{"formula": "ordered Hg₀.₅Cd₀.₅Se", "sg": "I4̄2d", "case": "(101) face, half a layer of Hg termination above Se and Hg, from the bulk band edges", "xc": "r2SCAN+rVV10", "conduction band minimum below the vacuum level [eV]": 5.81}
{"formula": "La₂CuSbS₅", "sg": "Ima2", "case": "(100) face, half a layer of LaSbS termination above 2 S, from the bulk band edges", "xc": "r²SCAN", "IP [eV]": 4.84}
{"formula": "calcium difluoride (CaF₂)", "sg": "Fm3̄m", "case": "Hᵢ-La_{Ca} pair", "xc": "r²SCAN", "remark": "the host may rearrange around La_Ca–H_i(-1)", "E(0/-1) - E_VBM [eV]": 7.67}
{"formula": "ordered Ge₀.₂₅Si₀.₇₅", "sg": "P4̄m2", "case": "Ga_{Ge}", "xc": "r2SCAN with HSE06 band edges", "E(0/-1) - E_VBM [eV]": 0.03, "E_CBM - E(0/-1) [eV]": 0.90}
{"formula": "lanthanum orthoantimonate (LaSbO₄)", "sg": "P2₁/c", "case": "N_{O}, site 4e at 0.26 0.56 0.47", "xc": "HSE", "E(0/-1) - E_VBM [eV]": 2.07, "E_CBM - E(0/-1) [eV]": 2.89}
{"formula": "LiSrP", "sg": "P6₃/mmc", "case": "(101̄1) face, half a layer of Sr termination above Li", "xc": "r²SCAN", "E_surf [J m⁻²]": 0.75}
{"formula": "LiSr2Si3", "sg": "Fddd", "case": "(001) surface, ending in half a plane of Sr over LiSi3", "xc": "r²SCAN", "directionally averaged tensile surface stress [N/m]": -0.4}
{"formula": "K2MoOCl5", "sg": "Pnma", "experiment": "volume = 25.21 Å³/atom (diffraction)", "xc": "r2SCAN+rVV10", "volume per atom [Å3/atom]": 24.2}
{"formula": "SrY₂S₄", "sg": "Pnma", "case": "N_{S}, site 4c at 0.48 0.25 0.28", "xc": "HSE", "E(+3/+2) - E_VBM [eV]": 0.32, "E_CBM - E(+3/+2) [eV]": 2.44}
{"formula": "AgZnScF₆", "sg": "P3̄1c", "case": "(101̄0) face, half a layer of Ag₂F₄ termination above ZnSc, from the bulk band edges", "xc": "HSE", "conduction band minimum below the vacuum level [eV]": 3.04}
{"formula": "K2NiF4-type dicalcium germanate", "sg": "I4/mmm", "case": "Li_{Ca}, in the growth that favours it most", "xc": "r2SCAN with HSE06 band edges", "defect formation energy at mid-gap [eV]": 0.53}
{"formula": "CdBe₂Se₃", "sg": "Fdd2", "case": "V_{Se}, site 16b at 0.0 0.26 0.14", "xc": "r2SCAN with HSE06 band edges", "remark": "further charges may be stable", "zero-phonon line for electron capture in charge state +2 [eV]": 1.88, "lattice reorganization energy λ (e⁻ capture, initial q = +2) [eV]": 1.01, "avg. phonon energy (e⁻ capture at q = +2) [meV]": 16, "lower bound on the Huang–Rhys factor S for electron capture in charge state +2": 62.9, "classical NMP barrier (e⁻ capture, initial charge state +2) [eV]": 0.18, "PL peak position for radiative electron capture by the +2 charge state [eV]": 0.86}